Formula  Method  Remark  Result  measured
SiS2-type beryllium dichloride  BLYP  it relaxed far from the starting structure  calculated minimum vertical gap between the valence and conduction bands 6.44 eV  -
C15 ScNi$_2$  vdW-DF2  -  lattice parameter a 7.052 Å  a = 6.926 Å (diffraction)